First-principles data

tetragonal CaMo$_2$Ge$_2$C (P4/mmm), neutral Ca$_\text{Mo}$ center, periodic cell with 24 atoms | PBEsol | density of states N(E) averaged over approximately E$_F$ ± 0.4 eV 0.469 states/eV per atom
hexagonal Zn$_2$Mo$_3$O$_8$ (P6$_3$mc) | PBEsol (remark: doubtful: this method may have relaxed the cell to another structure than the given one) | ΔE$_f$ -1.9 eV atom⁻¹
triclinic MgMnVP$_2$O$_8$F$_2$ (P-1) | revPBE0 | largest atomic spin magnetic moment 3.907 μB
orthorhombic Cd$_6$STe$_5$ (C222), neutral V$_\text{Cd}$ center (next to 4 Te), periodic cell with 24 atoms | r²SCAN (remark: doubtful: the moment doesn't fit the electron count, so bands are partly filled on this k-mesh) | M$_{tot}$ per cell 1.222 μB | largest atomic spin magnetic moment 0.156 μB
monoclinic vanadium dioxide (C2/m) | HSE06 | atomic volume 10 Å^3/atom; vs experiment: VO2 (P21/c): volume = 9.79 Å³/atom (diffraction)
monoclinic CdZnSiO$_4$ (Cm) | DD-RSH-CAM | calculated maximum gap around the Fermi energy 4.674 eV | calculated highest occupied to lowest unoccupied eigenvalue gap 4.674 eV
Cs2AlH3F2 (Amm2) | HSE06 | G$_{VRH}$ 13.36 GPa | E$_{VRH}$ 33.69 GPa | mixing enthalpy with respect to P4/mmm Cs$_2$AlF$_5$ and P4/mmm Cs$_2$AlH$_5$ 20.80 meV/atom | Hill-averaged Poisson ratio 0.261 | longitudinal wave velocity of the polycrystalline aggregate 3.510 km/s | polycrystalline shear wave velocity 1.997 km/s
Hf2VPtSe6Te2 (Pm) | r2SCAN+D3(BJ) | calculated VBM–CBM gap 0.0 eV
tetragonal Nb$_2$Se (P4/nmm), two-dimensional (2D) nanosheet, layer count 1 | r2SCAN+D3(BJ) | ΔE$_f$ -0.5 eV atom⁻¹
K2Mg2CuAgSe4 (P-1) | LDA (remark: doubtful: it includes the strain energy of another functional's geometry) | mixing enthalpy with respect to P2/c KMgCuSe$_2$ and P2/c KMgAgSe$_2$ -0.918 meV/atom
ZnN6 (P1), Ag substituting for Zn, 1 in 4 | LDA | M$_{tot}$ per cell 1 μB | largest atomic spin magnetic moment 0.286 μB
MgZrIn6 (P4/mmm), Cu substituting for Mg, 1 in 4 | MACE-MPA-0 (machine-learned potential) | substitution energy 0.8 eV
rhombohedral CsAcS$_2$ (R3m), (11-20) surface plane, slab thickness = 8.8 Å | r²SCAN | electron affinity 1.3 eV
trigonal Pd$_2$BiTe$_3$ (P-3m1) | r2SCAN+SOC | density of states N(E) averaged over approximately E$_F$ ± 0.4 eV 0.450 states/eV per atom
monoclinic Ca$_3$Cu$_4$Si$_2$ (C2/m), (010) surface plane, slab thickness = 8.0 Å | optB86b-vdW | work function 3.9 eV
orthorhombic Hf$_2$Zr$_2$CN (Cmmm) | PBEsol | atomic volume 16 Å^3/atom